First-principles data

hexagonal K3Bi in P63/mmc was studied in r2SCAN+rVV10, where its ΔE_hull equals 0.0 meV per atom, its E_coh equals 1.84 eV atom⁻¹, its density ρ equals 3.07 g/cm3 and its formation energy with SOC equals -0.499 eV atom⁻¹. In experiments on K3Bi (P63/mmc), the density is 2.98 g/cm³ (hexagonal, calculated density) and the formation enthalpy is -226.5 kJ/mol.
TiFeAs in P4/nmm, tetragonal was studied in r²SCAN, where its intensity reflection coefficient at 450 nm equals 51 %, its intensity reflection coefficient at 550 nm equals 55 %, its intensity reflection coefficient at 633 nm equals 59 % and its intensity reflection coefficient at 650 nm equals 60 %.
Within r2SCAN+rVV10, C19H16N2O4 in P1, triclinic is found to have an average Bader charge of C of 0.25 e, an average Bader charge of H of 0.18 e, an average Bader charge of O of -1.24 e and an average Bader charge of N of -1.33 e.
SrYb2(PO4)2·2H2O in C2/m, monoclinic was studied in r²SCAN, where its real permittivity ε′ at 633 nm equals 2.7 and its imaginary relative permittivity (2nk) at 633 nm equals 1.2.
ordered Rb1.5Li1.5As in R-3m, rhombohedral was studied in r²SCAN, where its non-SOC r2SCAN band gap equals 1.35 eV.
Within r²SCAN, Zr6RuRh5 in Cmmm, orthorhombic is found to have a formation energy per atom of -0.78 eV atom⁻¹.
Within HSE06, Al2V4O9 in C2/c, monoclinic is found to have a theoretical bandgap energy of 2.33 eV.
Within r2SCAN+rVV10, NaLiSr2Br6 in R3, rhombohedral is found to have a modulus of the lithium nuclear quadrupole coupling e²Qq/h of 0.0051 MHz and a frequency of the uppermost Li NQR line of 0.0025 MHz.
Tm5Ir3 in P63/mcm was studied in r²SCAN, where its maximum ρλ over the transport axes equals 33.1 ×10⁻¹⁶ Ω m².
RbGeAs in R3m, rhombohedral was studied in r2SCAN + spin-orbit coupling, where its electronic band gap at the r2SCAN+SOC level equals 0.44 eV.
K4IrH6 in Im-3m was studied in r²SCAN, where its imaginary part of the interband dielectric function at 3 eV equals 0.47 and its imaginary part of the interband dielectric function at 5 eV equals 1.4.
Within r2SCAN+U, TlNi3O6 in C2/m, monoclinic is found to have a mean Tl Bader volume of 18.5 Å3, a mean Ni Bader volume of 7.5 Å3 and a mean O Bader volume of 12.7 Å3.
LaCr4Al8 in I4/mmm was studied in r²SCAN, where its modulus of the chromium nuclear quadrupole coupling e²Qq/h equals 11.0 MHz and its frequency of the uppermost Cr NQR line equals 5.82 MHz.
Within r2SCAN+rVV10, La6SbP2S3 in C2/m (remark: metallic, and in good metals electrons carry most of the heat) is found to have a ratio of bulk modulus to shear modulus of 1.75, a longitudinal speed of sound of 4.92 km s⁻¹, a shear sound velocity of 2.80 km s⁻¹, an average sound velocity of 3.11 km s⁻¹, a Debye temperature θD of 307 K and a minimum lattice thermal conductivity of 0.64 W/(m K).
Within r2SCAN+rVV10, C33H34BLiN2O6 in P1 is found to have a ΔE_hull of 174 meV per atom, an E_coh of 5.04 eV atom⁻¹ and a density ρ of 1.35 g/cm3.
Within r²SCAN, ScZr3Sn2C2 in P3m1 is found to have a density of states at the Fermi energy of 0.36 per eV per atom.
Within r2SCAN+rVV10, C4H9NO2 in C2/c, monoclinic is found to have a cell volume per atom of 8.0 Å³ per atom. When it is measured, the volume is 8.46 Å³/atom (150 K, diffraction).
Within r2SCAN shifted to the HSE06 gap, lanthanum borate (LaBO3) in P-1, triclinic is found to have a direct absorption onset at α = 1 μm⁻¹ of 6.97 eV, a theoretical absorption onset relative to the band gap of 0.14 eV, a direct absorption onset at α = 10 μm⁻¹ of 7.17 eV, a coefficient of direct absorption for 589 nm light of 0.00 per μm and an ideal PCE at 0.5 μm absorber thickness (direct transitions only) of 0.0 %.
Within r²SCAN, Fe2PdAl3 in P4/mmm is found to have a cell volume per atom of 12.9 Å³ per atom.
Rb3PbGe2Cl9 in P-3m1, trigonal was studied in r2SCAN+rVV10, where its distance between the nearest germanium and chlorine atoms equals 2.57 Å, its distance between the nearest lead and chlorine atoms equals 2.80 Å and its distance between the nearest rubidium and chlorine atoms equals 3.58 Å.
Within r2SCAN+rVV10, C26H22Ag2F14O4S2 in P-1, triclinic is found to have a mean Ag Bader volume of 19.3 Å3, a mean H Bader volume of 6.4 Å3, a mean C Bader volume of 8.5 Å3, a mean O Bader volume of 15.2 Å3, a mean S Bader volume of 19.4 Å3 and a mean F Bader volume of 14.9 Å3.
Within r²SCAN, Ba3Ag2In9 in Immm, orthorhombic is found to have a distance between the nearest silver and indium atoms of 2.91 Å, an In–In nearest-neighbor distance of 2.96 Å, a distance between the nearest barium and silver atoms of 3.55 Å and a distance between the nearest barium and indium atoms of 3.55 Å.
Within r2SCAN+rVV10, C11H12ClN3O in P-1, triclinic is found to have a C45 of -1.2 GPa, a C46 of -3.0 GPa and a C56 of -1.0 GPa.
Within r²SCAN, Y2Co3CuGe4 in P-4m2, tetragonal is found to have a density of states at the Fermi energy of 0.52 per eV per atom.